{"formula": "sodium barium iron nitride (NaBa₂Fe₂N₃)", "sg": "No. 15", "xc": "DFT-r2SCAN", "volume [Å³ per atom]": 18.1}
{"formula": "AgSn", "sg": "R-3m", "xc": "revTPSS", "volume [Å³ per atom]": 20.9}
{"formula": "zirconium hafnium gallium carbide (ZrHfGaC)", "sg": "No. 156", "xc": "DFT-PBEsol", "volume [Å³ per atom]": 16.3}
{"formula": "Ga7P5Sb2", "sg": "R3m", "case": "+0.75% biaxial strain in the (10-10) plane", "xc": "SevenNet-l3i5 (machine-learned potential)", "volume [Å³ per atom]": 23.4}
{"formula": "Rh", "sg": "Fm-3m", "case": "+1% uniaxial strain along [110]", "xc": "MEAM (force field)", "volume [Å³ per atom]": 13.8, "lab value": "unstrained Rh (Fm-3m): volume = 13.75 Å³/atom (diffraction)"}
{"formula": "Pb₄SSeTe₂", "sg": "No. 123", "xc": "DFT-PBEsol", "volume [Å³ per atom]": 30.4}
{"formula": "lutetium iron gallium carbide (Lu₂FeGaC)", "sg": "No. 123", "xc": "HISS", "volume [Å³ per atom]": 16.5}
{"formula": "Cl₃CoIMg", "sg": "No. 1", "xc": "PET-OMat-S (machine-learned potential)", "volume [Å³ per atom]": 34.3}
{"formula": "manganese tantalum sulfide (Mn₂TaS₄)", "sg": "No. 12", "xc": "DFT-PBEsol", "volume [Å³ per atom]": 15.3}
{"formula": "Ti-Cr compound Ti₅Cr", "sg": "No. 65", "xc": "DFT-r2SCAN", "volume [Å³ per atom]": 16.2}
{"formula": "C2H12N12O4", "sg": "C2/c", "xc": "r²SCAN+D4", "volume [Å³ per atom]": 9.0, "lab value": "volume = 9.21 Å³/atom (173 K, diffraction)"}
{"formula": "cadmium mercury sulfide (CdHg₃S₄)", "sg": "No. 160", "case": "under uniaxial strain of -2.4% in the [11-20] direction", "xc": "GAM", "volume [Å³ per atom]": 27.6}
{"formula": "Ba₉Ge₄O", "sg": "No. 87", "xc": "DFT-PBEsol", "volume [Å³ per atom]": 34.9}
{"formula": "magnesium hexafluorozirconate", "sg": "No. 123", "case": "+2.4% (001) biaxial strain", "xc": "OFR2", "volume [Å³ per atom]": 17.2}
{"formula": "zinc-blende aluminum antimonide", "xc": "DFT-PBEsol", "volume [Å³ per atom]": 29.1, "lab value": "volume = 28.86 Å³/atom (diffraction)"}
{"formula": "lutetium tin telluride (Lu₂SnTe)", "sg": "No. 122", "xc": "DFT-PBEsol", "volume [Å³ per atom]": 38.2}